crystal, symmetry, case, lab value, theory, remark, result
ScIn2GaN4, C2/m, -, -, DFT-LDA, doubtful: it includes the strain energy of another functional's geometry, formation energy -0.64 eV per atom
In2AlGaP2As2, Fmm2, -, -, DFT (PBEsol), -, volume 24.0 Å³ per atom
SnSi5C6, P31m, -, -, DFT (PBE), -, bulk modulus 196 GPa
ordered Sn0.625Si0.375, P-43m, -, -, DFT (PBE), -, density 4.696 g/cm³; mean distance to the nearest neighbour 2.674 Å; lattice constant a 6.212 Å; mean distance from the Sn site to its 4 nearest neighbours 2.713 Å
cubic CsGeBr3, Pm-3m, -, -, DFT-LDA, -, shear modulus (Hill average) 16.97 GPa; Young's modulus (Hill average) 42.95 GPa; elastic constant C11 67.55 GPa; elastic constant C12 12.04 GPa; elastic constant C44 12.07 GPa
rock-salt GeSe, Fm-3m, -, GeSe (Pnma): volume = 22.57 Å³/atom (diffraction), PET-MAD-S 1.6 (machine-learned potential), -, volume 22.4 Å³ per atom
ordered W0.5Mo0.5O2, Cm, at 3 GPa, -, PBE0@PBE, -, calculated band gap 2.22 eV
Ba2ZrNbO6, Fm-3m, -, -, LAK, doubtful: it includes the strain energy of another functional's geometry, formation energy -3.36 eV per atom
TiS3, P21/m, -, band gap = 1.0 eV, r²SCAN+D3(BJ), -, calculated band gap 0.52 eV
LaIr2, Fd-3m, -1.2% uniaxial strain along [110], unstrained LaIr2 (Fd-3m): volume = 18.92 Å³/atom (diffraction), DFT (PBE), -, volume 19.2 Å³ per atom
VS2, P-3m1, -, -, DFT-LDA, -, lowest optical phonon at the zone centre (negative if imaginary) 260.5 cm⁻¹
CrTaN2, P4/mmm, no spin, -, DFT (PBE), -, density of states within about 0.4 eV of the Fermi level 1.018 states/eV per atom; energy relative to the ferromagnetic start 501.1 meV per Cr atom